crystal & symmetry & case & theory & remark & result & experiment \\
\hline
trigonal AlSnTe$_3$ & P-31m & -1% (0001) biaxial strain & hybrid DFT (HSE06) & - & theoretical minimum direct band gap 1.388 eV & - \\
rhombohedral Zr$_3$TaC$_2$N$_2$ & R-3m & +3% (0001) biaxial strain & DFT (r2SCAN) & - & out-of-plane strain ε$_⊥$ for the (0001) orientation -1.944 % & - \\
tetragonal SrPb$_2$Bi & P4/mmm & +1.6% (110) biaxial strain & vdW-DF-C09 & doubtful: the differences between the cells may be largely numerical noise or rounding & lowest zone-center optical phonon frequency (negative if imaginary) 41.38 cm^-1 & - \\
rhombohedral Ga$_5$N$_2$P$_2$Sb & R3m & - & N12 & - & formation energy from the elements 0.0 eV per atom & - \\
monoclinic Ca$_2$Sc$_2$O$_5$ & C2/m & - & MACE-MPA-0 (machine-learned potential) & - & formation energy from the elements -3.4 eV per atom & - \\
tetragonal Ag$_5$Cu$_3$ & P4/mmm & - & EAM (force field) & without LO-TO splitting & highest-frequency Γ mode without LO–TO splitting 202 cm^-1 & - \\
rhombohedral Ga$_7$P$_3$As$_3$Sb & R3m & - & GFN1-xTB (tight binding) & - & c$_{44}$ 25.74 GPa; Poisson's ratio (Voigt–Reuss–Hill average) 0.299; empirically estimated Vickers hardness 4.289 GPa; longitudinal wave velocity of the polycrystalline aggregate 4.649 km/s; shear sound speed (polycrystalline) 2.489 km/s; Debye temperature Θ$_D$ from the average sound velocity 287.0 K & - \\
Ti4CN & Cmmm & - & PET-MAD-S 1.6 (machine-learned potential) & - & highest Γ-point phonon frequency of the simulation cell 655.0 cm^-1 & - \\
BaSrMnWO6 & F-43m & - & MACE-MPA-0 (machine-learned potential) & doubtful: the cell and its end members may not have kept one structure & ΔE$_{mix}$ vs. Fm-3m Ba$_2$MnWO$_6$ and Fm-3m Sr$_2$MnWO$_6$ 5.069 meV/atom & - \\
rhombohedral InSbO$_3$ & R3m & - & WC & - & theoretical minimum direct band gap 3.289 eV & - \\
Mo3W & Pm-3n & on the lattice of Ta3W & DFT (PBEsol) & - & total EPC strength λ 0.393; electron mean free path at 300 K 5.652 nm & - \\
BC8 Si & - & under 1.5 GPa & DFT (PBEsol) & - & volume 18 Å3/atom & Si (Ia-3) at ambient pressure: volume = 18.26 Å³/atom (diffraction) \\
hexagonal Ru$_2$Ni & P-62m & - & vdW-DF2 & - & volume 14 Å3/atom & - \\
CdZnS2 & R3m & - & SCAN+rVV10 & - & volume 22 Å3/atom & - \\
Sn3Pb2Si3 & P3m1 & - & DFT (PBEsol) & without LO-TO splitting & highest-frequency Γ mode without LO–TO splitting 321 cm^-1 & - \\
ordered HgS$_{0.25}$Se$_{0.25}$Te$_{0.5}$ & No. 156 & - & SevenNet-l3i5 (machine-learned potential) & - & formation energy from the elements -0.1 eV per atom & - \\
NaAgHgSiSeTe3 & P1 & - & PET-OMat-S (machine-learned potential) & - & bulk modulus B$_0$ 16 GPa & - \\
tetragonal MgMnNi₄Au₂N₂ & I4/mmm & (100) in-plane biaxial strain of -3%, no out-of-plane cell relaxation & r²SCAN+rVV10 & not the ground state & N(E) within ~0.2 eV of E$_F$ 0.406 states/eV per atom; DOS spin polarization near E$_F$ -3.79 %; largest local magnetic moment (spin contribution) 3.063 μB; strain energy E$_s$ 30.19 meV/atom; average in-plane stress (tensile positive) -15.08 GPa & - \\
tetragonal TiV$_2$N & P4/nmm & - & SevenNet-l3i5 (machine-learned potential) & - & c$_{44}$ 38.19 GPa; Poisson's ratio (Voigt–Reuss–Hill average) 0.340; longitudinal wave velocity of the polycrystalline aggregate 6.892 km/s; shear sound speed (polycrystalline) 3.392 km/s; Debye temperature Θ$_D$ from the average sound velocity 497.5 K & - \\
tetragonal Hf$_2$ZrGeO$_8$ & I-4 & - & hybrid DFT (HSE06) & - & theoretical electronic band gap 6.0 eV & - \\
rhombohedral Pb$_3$HgSe$_2$Te$_2$ & R-3m & - & AM05 & - & theoretical minimum direct band gap 0.676 eV & - \\
hexagonal NbPt$_3$ & P6$_3$/mmc & - & DFT (r2SCAN) & - & N(E) within ~0.4 eV of E$_F$ 0.566 states/eV per atom; highest Γ-point phonon frequency of the simulation cell 182.5 cm^-1 & - \\
tetragonal La$_2$YSn & P4/mmm & - & PET-OMAD-S (machine-learned potential) & - & lowest zone-center optical phonon frequency (negative if imaginary) 61.98 cm^-1 & - \\
cubic Nb$_3$Rh & Fm-3m & - & DFT (r2SCAN) & - & volume 17 Å3/atom & Nb3Rh (Pm-3n): volume = 16.73 Å³/atom (diffraction) \\
tetragonal Zn$_6$S$_3$Se$_2$Te & P-4m2 & - & PET-OMat-S (machine-learned potential) & - & c$_{44}$ 37.36 GPa; Poisson's ratio (Voigt–Reuss–Hill average) 0.291; longitudinal wave velocity of the polycrystalline aggregate 4.533 km/s; shear sound speed (polycrystalline) 2.460 km/s; Debye temperature Θ$_D$ from the average sound velocity 288.3 K & - \\
orthorhombic Mg$_2$Zn$_2$STe$_3$ & Pmm2 & +3% uniaxial strain parallel to [100] & hybrid DFT (HSE06) & - & theoretical electronic band gap 2.1 eV & - \\
Heusler ZrPd$_2$Al & Fm-3m & - & DFT (PBEsol) & - & N(E) within ~0.2 eV of E$_F$ 0.684 states/eV per atom; average electron speed at the Fermi level 3.960 10⁵ m/s & - \\
Ta$_2$AlC MAX phase & - & -1% (11-20) biaxial strain & PET-MAD-S 1.6 (machine-learned potential) & - & lowest zone-center optical phonon frequency (negative if imaginary) 59.25 cm^-1 & - \\
rhombohedral SrCaNBr & R-3m & - & DD-r²SCANH & - & theoretical electronic band gap 4.0 eV & - \\
monoclinic CdZn$_3$Se$_3$Te & Cm & -1.5% uniaxial strain parallel to [001] & hybrid DFT (HSE06) & - & volume 26 Å3/atom & - \\
trigonal GaAlAsSb & P3m1 & - & DFT (LDA) & - & lowest zone-center optical phonon frequency (negative if imaginary) 50.29 cm^-1 & - \\
Ru2NiAl3 & P-3m1 & +3% biaxial strain in the (0001) plane & hybrid DFT (HSE06) & - & theoretical electronic band gap 0.0 eV & - \\